DFT results

When bulk GaSe (2H epsilon layered hexagonal, P-6m2) is measured, the smallest direct gap is 2.02 eV (300 K, optical absorption). With LDA, we obtain for a nanosheet of gallium selenide [P-6m2, no. 187] (4 layers) a calculated smallest direct gap of 0.935 eV.

Calculations on a (001)-oriented tin carbide surface [Pnnm, no. 58] (3.5 Å film) with PBE (remark: doubtful: the gap is so narrow that the bands may be crossed or inverted) yield a calculated smallest direct gap of 0.184 eV.

Calculations on lithium tetraselenophosphate [I-42m, no. 121] with HSE06 yield a calculated smallest direct gap of 2.909 eV.

Calculations on K2TiF6 [P-3m1] with r2SCANh yield a calculated smallest direct gap of 6.595 eV.

In experiments on BP (F-43m), the smallest direct gap is 4.25 eV (film, photo- and electroreflectance). With PBE+D4, we obtain for wurtzite boron phosphide a calculated smallest direct gap of 2.799 eV.

Calculations on the (001) surface of Mg5Zn2O7 [C2/m] (13.2 Å film) with HSE06@PBE yield a calculated smallest direct gap of 4.388 eV.

With HSE06@PBE, we obtain for GaAlAs2 [Cm] a calculated smallest direct gap of 1.887 eV.

With PBE, we obtain for a (100)-oriented Ga5PAs2Sb2 surface [Imm2, no. 44] (4.2 Å film) a calculated smallest direct gap of 1.474 eV.

As measured, bulk MgTa2O6 (P42/mnm) has a band gap of 4.28 eV (absorption edge in optical transmission). With HSE06@PBE, we obtain for the (001) surface of MgTa2O6 [P42/mnm] (4.6 Å film) a calculated smallest direct gap of 3.647 eV.

Calculations on AlPO4 [P21] with PBE yield a calculated smallest direct gap of 5.452 eV.

In experiments on In0.5Ga0.5N (alloy, wurtzite, P63mc), the band gap is 1.75 eV (film, 295 K, optical absorption). With HSE06@PBE, we obtain for a (11-20)-oriented InGaN2 surface [P3m1, no. 156] (10.1 Å film) a calculated smallest direct gap of 1.654 eV.

Calculations on a (110)-oriented tetragonal zircon bismuth vanadate surface (5.2 Å film) with PW91 yield a calculated smallest direct gap of 3.143 eV.

In experiments on bulk CdGeAs2 (chalcopyrite, I-42d), the band gap is 0.53 eV (298 K). Calculations on a (110)-oriented chalcopyrite cadmium germanium arsenide surface [I-42d, no. 122] (4.2 Å film) with PBEsol yield a calculated smallest direct gap of 0.983 eV.

Experimentally, ZnTe (P63mc) has an optical gap of 3.13 eV (nanostructure, 1.5 nm, (11-20) face, UV-Vis absorption). With PBEsol, we obtain for a (11-20)-oriented hexagonal zinc telluride surface [P63mc, no. 186] (10.7 Å film) a calculated smallest direct gap of 1.956 eV.

Experiment gives Cs2Te (Pnma) a band gap of 3.2 eV (p-type). Calculations on a (010)-oriented cesium telluride surface [Pnma, no. 62] (8.6 Å film) with PBE0@PBE yield a calculated smallest direct gap of 2.822 eV.

With HSE06, we obtain for a film with its surfaces parallel to the (11-20) planes of CaMg2Bi2 (about 10 Å thick, with As for the outermost Bi) a calculated smallest direct gap of 1.132 eV.

Calculations on a nanosheet of W2MoS3Se3 [Cm, no. 8] (2 layers) with vdW-DF2 yield a calculated smallest direct gap of 1.420 eV.

With r2SCAN, we obtain for half-Heusler ZrCoSb a calculated smallest direct gap of 1.949 eV.

Calculations on the (11-20) surface of CdHfO3 [R3c] (8.3 Å film) with r2SCANh yield a calculated smallest direct gap of 3.529 eV.

With r2SCAN, we obtain for a (110)-oriented Ga3AsSb2 surface [Cmc21, no. 36] (4.1 Å film) a calculated smallest direct gap of 1.948 eV.

With LDA, we obtain for a nanosheet of MoSeTe [R3m, no. 160] (3 layers) a calculated smallest direct gap of 0.496 eV.

As measured, BN (hexagonal (h-BN), P63/mmc) has a smallest direct gap of 6.45 eV (film, doped, 300 K, photocurrent excitation spectroscopy). Calculations on a nanosheet of boron nitride [P-6m2, no. 187] (2 layers) with HSE06@PBE yield a calculated smallest direct gap of 5.953 eV.

Calculations on GeSb2Se4 [R3m, no. 160] with HSE06 (remark: doubtful) yield a calculated smallest direct gap of 0.497 eV.

Calculations on NaBH4 [P42/nmc] with HSE06 yield a calculated smallest direct gap of 7.584 eV.

Experimentally, MgZnO2 (alloy, P63mc) has a band gap of 4.5 eV (film). With PBEsol+U, we obtain for the (110) surface of MgZnO2 [P4/mmm] (4.3 Å film) a calculated smallest direct gap of 2.534 eV.

In experiments on bulk YOF (R-3m), the band gap is 7.2 eV (powder). Calculations on a (100)-oriented tetragonal yttrium oxyfluoride surface [P4/nmm, no. 129] (7.6 Å film) with LDA yield a calculated smallest direct gap of 4.404 eV.

Calculations on a (11-20)-oriented SnGe2SeTe2 surface [P3m1, no. 156] (8.5 Å film) with HSE06@PBE yield a calculated smallest direct gap of 1.204 eV.

With HSE06@PBE, we obtain for a nanosheet of Cd2I3Cl [R-3m, no. 166] (3 layers) a calculated smallest direct gap of 2.891 eV.

In the lab, GeSe (Pnma) shows a smallest direct gap of 1.21 eV (orthorhombic layered, 300 K, photoreflectance). With r2SCAN, we obtain for alpha-GeSe [Pnma] a calculated smallest direct gap of 1.106 eV.

In the lab, bulk AlH3 (R-3c) shows an optical gap of 3.72 eV (powder, UV-vis diffuse reflectance absorption edge). With PBE, we obtain for the (11-20) surface of AlH3 [R-3c] (9.0 Å film) a calculated smallest direct gap of 2.309 eV.

With PBEsol, we obtain for Al2PAs [R3m, no. 160] a calculated smallest direct gap of 2.125 eV.

With HSEsol, we obtain for a (100)-oriented InGa2As3 surface [Imm2, no. 44] (8.1 Å film) a calculated smallest direct gap of 1.754 eV.